| Formula | Symmetry | Functional | Result | experiment |
|---|---|---|---|---|
| NbTaLi2S6 | R3 | RPBE | average electron effective mass 1.25 m_0 | - |
| Ti | Fm-3m | rSCAN | mean atomic volume 17.2 Å^3/atom | Ti (P63/mmc): volume 17.64 Å³/atom (diffraction) |